Simulation summary

Formula  Space group  Case  Theory  Mean atomic volume [Å^3/atom]  observed
Hg3Zn2SeTe4  R3m  -  HSE  31.6  -
Zr2LiAu  No. 123  -  r²SCAN  18.9  -
FePtNi2B2  No. 42  -  PET-OMat-S (machine-learned potential)  9.8  -
A15 Mo3Si  Pm-3n  -  HISS  14.2  volume 14.58 Å³/atom (diffraction)
CuIr3  No. 65  -  PET-OMat-S (machine-learned potential)  14.1  -
PbS  No. 11  -  optB86b-vdW  29.1  PbS (Fm-3m): volume 25.91 Å³/atom (150 K, diffraction)
Ba2InO3Cl  No. 129  -  SCAN+rVV10  19.0  -
CoPt3Si8  Cmmm  -  r2SCAN+SOC  15.0  -
FeZn2Cu  P4/mmm  -  TM  12.1  -
La2PdSi  No. 38  -  HISS+SOC  26.6  -
NiB  No. 63  -  PET-OMAD-S (machine-learned potential)  7.8  volume 8.02 Å³/atom (diffraction)
Pt7Mg  No. 225  -  GGA-PBEsol  15.0  -
Li2MgSnTe4  P2/m  -  HSE  26.4  -
La2S3  R-3c  -  GGA-PBEsol  28.6  La2S3 (Pnma): volume 25.78 Å³/atom (diffraction)
TiTa4  No. 166  biaxially strained by -2.4% in the (0001) plane  HSE  17.4  -
MgLu2O4  No. 64  -  r²SCAN  11.8  -
B19 TiPt  -  biaxially strained by -2% in the (001) plane  r2SCAN+SOC  15.0  unstrained TiPt (Pm-3m): volume 16.26 Å³/atom (diffraction)
Nb2CoIr  No. 123  -  MACE-MPA-0 (machine-learned potential)  15.1  -
Pb7Ge9  No. 156  -  r²SCAN  30.6  -
Cd2Hg3S3Se2  No. 44  -  r²SCAN  27.1  -
TlSe-type In0.5Ga0.5Te  -  biaxially strained by +2% in the (110) plane  GGA-PBEsol  29.3  -
YInH6  No. 166  -  GAM  10.4  -
Ti4NiGaC2  No. 187  -  r2SCAN+rVV10  12.8  -
TiNbC2  No. 187  -  HISS  12.3  -